Calculated properties

compound, space group, case, experiment, theory, remark, result
tetragonal Rh3CuAl4, No. 123, -, -, HSE06, -, lowest optical phonon at the zone centre (negative if imaginary) 92.99 cm⁻¹
Ba2SCl2, P-3m1, -, -, optB88-vdW, without LO-TO splitting, highest zone-center phonon frequency 192 cm⁻¹
AgGaGeSe4, I-4, on the lattice of AgGaSiSe4, "unstrained Ag0.5Ga0.5Ge0.5Se2 (alloy, I-42d): band gap = 1.85 eV (optical absorption)", HSE06, -, computed band gap 2.27 eV
TiNbAs, P4/nmm, on the lattice of ScNbAs, -, AM05, -, density of states within about 0.2 eV of the Fermi level 0.792 states/eV per atom
hexagonal BaPtZn, No. 187, -, -, LDA, -, computed band gap 0.00 eV
Bi3SbS4Br4, P1, -, -, r2SCAN+D3(BJ), -, mean distance from Bi to its 5 nearest neighbours 2.827 Å
tetragonal Ca4AsSe2Cl, No. 139, -, -, mTASK, doubtful, mean electron effective mass 0.44 electron masses
rhombohedral Mg2CoZn3, No. 166, -, -, optB86b-vdW, -, volume 15.0 Å³ per atom